First-principles data

* Ru2CoAl3 (space group P4/mmm), (101) surface, 11.1 Å film: HSE (remark: doubtful: it includes the strain energy of another functional's geometry) E$_{surf}$ 2.76 J m-2
* Ca2MgSe3 (space group Immm): HSE enthalpy of formation -1.91 eV atom⁻¹
* Mo2RuTe4 (space group P-1), (010) surface, 13.9 Å film: LAK (remark: doubtful: it includes the strain energy of another functional's geometry) E$_{surf}$ 0.20 J m-2
* trigonal Mg$_{2}$HgZnTe$_{4}$(11$\bar{2}$0) surface (space group P3m1), 11.2 Å thick film: SG4 ionization potential (IP) 5.23 eV
* orthorhombic Cs$_{2}$GeF$_{2}$BrCl$_{3}$ (space group Fmm2): HSE (remark: doubtful: the cell and its end members may not have kept one structure) alloy formation enthalpy from the I4/mmm parent compounds Cs$_{2}$GeF$_{2}$Cl$_{4}$ and Cs$_{2}$GeF$_{2}$Br$_{4}$ 1.982 meV per atom
* orthorhombic Rb$_{2}$PbO$_{3}$ (space group Pnma), $\mathrm{In_{Pb}}$ defect, 1 of 4 replaced: GGA-PBEsol (remark: doubtful: the moment doesn't fit the electron count, so bands are partly filled on this k-mesh) calculated largest gap near E$_{F}$ 1.403 eV, calculated E$_{gap}$ (HOMO-LUMO) 0.000 eV
* In5Ga3Te3Se5 (space group P1): HSE06+D3(BJ) calculated largest gap near E$_{F}$ 1.028 eV, calculated E$_{gap}$ (HOMO-LUMO) 1.028 eV
* B-Ta$_{2}$O$_{5}$(001) surface, 5.4 Å thick film: SG4 electron affinity 4.69 eV [measured: Ta2O5 (phase not stated): electron affinity 3.3 eV]
* orthorhombic Ga$_{2}$Al$_{3}$As$_{4}$Sb(010) surface (space group Imm2), 4.1 Å thick film: r²SCAN ionization potential (IP) 5.15 eV
* wolframite InTaO4 (space group P2/c): MS2 enthalpy of formation -2.50 eV atom⁻¹
* KH3Cu2S2O10 (space group C2/m), Li substituting for Cu, 1 in 4: r²SCAN net magnetic moment of the simulation cell (spin only) 4 μ_B, maximum site-projected spin moment 0.976 μ_B
* cubic Fr$_{2}$NiCl$_{6}$ (space group Fm$\bar{3}$m): HISS+SOC calculated smallest valence-to-conduction band gap at the same k-point 2.659 eV
* orthorhombic WAl$_{3}$ (space group Pmm2), neutral $\mathrm{W_{Al}}$ defect (site 1 of 3), 32-atom supercell, Al-rich conditions: optB86b-vdW (remark: doubtful: it includes the strain energy of another functional's geometry) formation energy E$_{f}$ 1.38 eV
* β-cristobalite SiO$_{2}$ (space group I$\bar{4}$2d), $\mathrm{Br_{O}}$ defect, 1 of 16 replaced: GGA-PBEsol calculated largest gap near E$_{F}$ 3.188 eV, calculated E$_{gap}$ (HOMO-LUMO) 0.624 eV [measured: SiO2 (P3221): optical gap 8.5 eV (the onset of absorption, not the exciton's peak, at 80 K, by optical absorption, on a single crystal)]
* trigonal In$_{3}$PAs$_{2}$(10$\bar{1}$0) surface (space group P$\bar{3}$m1), 3.4 Å thick film: GGA-PBEsol work function φ 4.49 eV
* cubic MgScAu$_{2}$(110) surface (space group Fm$\bar{3}$m), 14.0 Å thick film: r2SCAN+SOC N(E) within ~0.2 eV of E$_{F}$ 0.501 states/eV per atom
* orthorhombic K$_{2}$AuAgO$_{4}$ (space group Amm2): HSE calculated largest gap near E$_{F}$ 2.376 eV, calculated E$_{gap}$ (HOMO-LUMO) 2.376 eV
* tetragonal PtAgCu$_{2}$(110) surface (space group P4/mmm), 7.9 Å thick film: HSE calculated VBM–CBM gap 0.00 eV
* trigonal CsKCd$_{2}$P$_{2}$ (space group P$\bar{3}$m1): TPSS effective mass of electrons 0.05 m_e
* trigonal HfZr$_{2}$TiN$_{4}$ (space group P3m1), neutral $\mathrm{Hf_{Ti}}$ defect, 32-atom simulation cell: r²SCAN mean outward relaxation of the nearest neighbours around the defect 0.031 Å, maximum host-atom displacement Δr$_{max}$ 0.031 Å
* monoclinic Ga$_{5}$AlN$_{3}$Sb$_{3}$ (space group Cm): TASK hole conductivity effective mass (directional harmonic mean) 0.377 m_e
* Au5Ag6Cu (space group Immm): GGA-PBEsol Debye temperature from elastic constants 200.2 K
* CrNi4 (space group I4/m): LDA calculated VBM–CBM gap 0.00 eV
* D022 VAl3 (space group I4/mmm), Fe substituting for V, 11.1% Fe: SCAN N(E) within ~0.4 eV of E$_{F}$ 0.213 states/eV per atom, spin polarisation in the vicinity of the Fermi level 11.10 %, net magnetic moment of the simulation cell (spin only) 2.333 μ_B, maximum site-projected spin moment 2.412 μ_B
* monoclinic BaCuSbSe$_{3}$(010) surface (space group P2$_{1}$/m), 4.1 Å thick film: HISS calculated VBM–CBM gap 2.54 eV
* monoclinic Ca$_{3}$RhSn$_{3}$(110) surface (space group C2/m), 8.4 Å thick film: r²SCAN E$_{surf}$ 0.87 J m-2
* L12 Ni$_{3}$Fe (space group Pm$\bar{3}$m), $\mathrm{Ta_{Fe}}$ defect, 1 of 8 replaced: r²SCAN cell parameter a 3.533 Å, ⟨d$_{NN}$⟩ (dopant site, 12-fold coordination) 2.538 Å, ΔV/V (per-atom volumes) 1.666 %
* monoclinic ZnGe$_{2}$O$_{5}$ (space group C2/c): GGA-PBEsol enthalpy of formation -1.67 eV atom⁻¹
* ReFeP, (010) film, about 8 Å thick, with Cr for the outermost Fe: r²SCAN net magnetization 0.58 μB/atom
* orthorhombic Fe$_{4}$CoNi$_{3}$B$_{4}$ (space group Amm2), neutral $\mathrm{H_{i}}$ defect, 36 atoms per supercell, pure elements as reference: PET-OMat-S (machine-learned potential) formation energy E$_{f}$ 0.45 eV
* Hf2GaC (space group R3m), neutral Hf-on-Ga antisite, 28-atom cell: r²SCAN (remark: doubtful: the result may have an error that comes from the set-up or the analysis) mean outward relaxation of the nearest neighbours around the defect -0.025 Å
* triclinic AlGa$_{3}$P$_{2}$As$_{2}$ (space group P$\bar{1}$): HSE crystallographic density D$_{x}$ 4.224 g cm⁻³, average nearest-neighbor distance 2.358 Å, cell parameter a 7.875 Å, unit cell dimension b 7.878 Å, c-axis lattice parameter 7.976 Å, average distance from Ga to its 4 nearest neighbors 2.453 Å